DFT results

When AlBNP in R3m (+4.5% [1-100]/[0001] shear strain) is calculated with PBEsol on HSE06 bands + spin-orbit coupling (remark: doubtful), the orientation-averaged mobility of holes at 300 K is 169.0 cm² V⁻¹ s⁻¹. When BaGeHSc in P-6m2 is calculated with PET-OMAD-S (machine-learned potential), the E_f is -0.59 eV/atom. When Ir2Sr in Fd-3m (under biaxial strain of +3% in the (001) plane, other dimensions fixed) is calculated with DFT-LDA, the density of states within about 0.2 eV of the Fermi energy is 1.152 states/eV per atom. We ran BLYP on CuAu-ordered AlGaN2 and found that its hole eff. mass (directional harmonic avg.) is 0.566 mₑ. When Be in P63/mmc is calculated with r2SCAN meta-GGA, the density of states within about 0.2 eV of the Fermi energy is 0.054 states/eV per atom. We ran DFT-LDA on Hg2S3Zn in P3m1 and found that its atomic volume is 22.5 A^3/atom. We ran GW (G₀W₀@PBE) on ScAlN2 in P3m1 (-1.2% biaxial strain in the (0001) plane) and found that its calculated min. direct gap is 4.436 eV. When hexagonal hafnium diboride (under 10 GPa pressure) is calculated with DFT (PBEsol), the relative volume variation is -3.481 %. When B2 InPd is calculated with DFT (PBEsol), the electron-phonon resistivity at 300 K is 12.5 micro-ohm cm. We ran PET-OMAD-S (machine-learned potential) on IrAsSe in P213 and found that its isotropic shear modulus μ (Hill approximation) is 99.97 GPa, its Young's modulus (Voigt–Reuss–Hill average) is 246.9 GPa, its c11 is 318.7 GPa, its c12 is 73.52 GPa, its c44 is 87.21 GPa and its isotropic Poisson ratio (VRH) is 0.235. When Al4P3Sb in P-43m is calculated with PET-OMAD-S (machine-learned potential), the polycrystalline longitudinal elastic wave velocity v_l is 6.370 km s⁻¹, the transverse elastic wave velocity in the polycrystal is 3.506 km s⁻¹ and the θ_D from the mean sound velocity is 412.8 K. When β-NiZn in Pm-3m is calculated with SevenNet-0 (machine-learned potential), the atomic volume is 12.0 A^3/atom. As measured, it has a volume of 12.30 Å³/atom (diffraction). When Mo (molybdenum) in Im-3m is calculated with DFT-LDA, the atomic volume is 15.0 A^3/atom. Measurements on it find a volume of 15.59 Å³/atom (diffraction). When δ-titanium hydride in Fm-3m (under 6 GPa pressure) is calculated with r2SCAN meta-GGA, the a is 4.355 Å, the theoretical density is 4.013 g/cm^3, the mean distance to the closest neighbouring atom is 1.886 Å, the minimum first-shell distance around Ti is 1.886 Å, the largest Ti–ligand distance in the first coordination shell is 1.886 Å and the relative volume variation is -3.689 %. Experimentally, TiH2 (fcc, Fm-3m) at ambient pressure has a density of 3.752 g/cm³. Experimentally, TiH2 (γ, face-centred cubic, Fm-3m) at ambient pressure has a = 4.46 Å. When AlCoNiTa in P4mm is calculated with r2SCAN meta-GGA, the lowest zone-centre optic mode frequency (negative when imaginary) is 141.5 1/cm, the e-ph resistivity at 300 K (I ∥ ab) is 16.85 micro-ohm cm, the phonon-limited resistivity along the c axis at 300 K is 20.25 micro-ohm cm, the total EPC strength λ is 0.339 and the electron mean free path at 300 K is 7.691 nm. When Hf2Pd in I4/mmm ((001) in-plane biaxial strain of -0.5%) is calculated with r2SCAN meta-GGA, the density of states within about 0.2 eV of the Fermi energy is 0.602 states/eV per atom, the average v_F is 4.843 10⁵ m/s, the Drude ħω_p (rms average over x, y and z) is 4.774 eV, the bare in-plane plasma frequency ω_p,ab is 4.835 eV, the Drude plasma frequency for light polarized along c is 4.651 eV and the directionally averaged resistivity–mean free path product is 12.06 10⁻¹⁶ Ω m². When CuNb in P63/mmc is calculated with r2SCAN meta-GGA, the atomic volume is 16.3 A^3/atom. When Al3GaN4 in P-4m2 (+3% strain along [001], no Poisson relaxation) is calculated with DFT (PBEsol) (remark: without LO-TO splitting), the highest phonon wavenumber at q = 0 (without LO–TO splitting) is 797 1/cm. When Li2ZnCdAs2 in P-4m2 is calculated with PET-OMAD-S (machine-learned potential), the isotropic shear modulus μ (Hill approximation) is 35.13 GPa, the Young's modulus (Voigt–Reuss–Hill average) is 86.53 GPa, the highest Γ-point phonon frequency of the simulation cell is 342.8 1/cm, the ΔE_mix vs. F-43m LiZnAs and F-43m LiCdAs is 6.857 meV/atom, the isotropic Poisson ratio (VRH) is 0.232 and the polycrystalline longitudinal elastic wave velocity v_l is 4.439 km s⁻¹. We ran DFT (PBEsol) on BGaP2 in P-4m2 (under biaxial strain of -1.5% in the (001) plane, other dimensions fixed) and found that its E(ε) − E(0) is 6.699 meV/atom and its average in-plane stress (tensile positive) is -4.389 GPa. When LaSi2 (lanthanum disilicide) in I4/mmm is calculated with r2SCAN meta-GGA, the atomic volume is 26.2 A^3/atom. When LiZnP (lithium zinc phosphide) in F-43m is calculated with PBEsol+D3(BJ), the hole eff. mass (directional harmonic avg.) is 0.224 mₑ. When AgSn2 in Fm-3m is calculated with r2SCAN meta-GGA, the Drude ħω_p (rms average over x, y and z) is 8.360 eV and the directionally averaged resistivity–mean free path product is 9.009 10⁻¹⁶ Ω m². When clausthalite (lead selenide) is calculated with GFN1-xTB (tight binding), the atomic volume is 26.0 A^3/atom. As measured, it has a volume of 28.45 Å³/atom (120 K, diffraction).